Computed values

When Heusler Co2VGa is calculated with optB86b-vdW, the spin moment of Co is 0.92 μB and the spin moment of V is 0.21 μB.
We ran r2SCAN0 on alpha-sodium molybdate and found that its formation energy is -2.2 eV/atom. Experimentally, Na2MoO4 (Fd-3m) has a formation enthalpy of -368 kcal/mol, or -2.28 eV/atom (298 K).
When Ruddlesden-Popper Ba2ZrS4 is calculated with HSE06+D3, the volume is 27 Å³/atom.
When magnesium chromite (Cmcm) is calculated with r2SCAN+rVV10, the theoretical least direct gap is 2.27 eV. Experimentally, MgCr2O4 (Fd-3m) has a band gap of 3.1 eV (nanostructure).
When cubic ruthenium diselenide (r²SCAN-relaxed geometry) is calculated with HSE06 with spin-orbit coupling, the theoretical least direct gap is 1.34 eV.
When CuSO4 (Pnma) is calculated with DFT (PBE), the lattice constant a is 8.438 Å, the lattice constant b is 6.834 Å and the lattice constant c is 5.061 Å. When it is measured, a = 8.39, b = 6.69, c = 4.83 Å (diffraction, on the paper's own axes).
We ran PBE+D3 on CaTe2O5 (P21/c) and found that its static dielectric constant is 14. Experiment gives CaTe2O5 (phase not stated) a static permittivity of 19.3 (ceramic, at 10 GHz).
We ran SCAN on alpha-tantalum hemicarbide and found that its volume is 14 Å³/atom. In experiments on Ta2C (P-3m1), the volume is 13.77 Å³/atom (293 K, diffraction).
When cesium bismuth bromide (P-3m1) is calculated with r2SCAN meta-GGA, the volume is 40 Å³/atom. Experiment gives it a volume of 38.79 Å³/atom (diffraction).
When α-molybdenum disilicide is calculated with optB86b-vdW, the volume is 14 Å³/atom. When it is measured, the volume is 13.42 Å³/atom (diffraction).
When tetrahydroxydiboron (P21/c) is calculated with MS2, the formation energy is -1.4 eV/atom. Measurements on H4B2O4 (phase not stated) find a formation enthalpy of -335.6 kcal/mol (single crystal, 298 K, reaction calorimetry).
We ran vdW-DF-cx on CsCl-type PdIn and found that its volume is 17 Å³/atom.
When Bi4GeTe7 (P-3m1) is calculated with PBE0, the volume is 35 Å³/atom.
When huntite-type gadolinium iron borate is calculated with vdW-DF3-opt2 (remark: in its own antiferromagnetic order), the net magnetic moment is 0.0 μB/atom.
When Ba3Zr2S7 (P42/mnm) is calculated with RPBE, the theoretical band gap is 0.9 eV. In experiments on it, the band gap is 1.28 eV (single crystal, 295 K, photoluminescence peak).
When Sm2Mn3Sb4S12 (C2/m) is calculated with rVV10 (remark: 4f moments left out), the spin moment of Mn is 4.06 μB.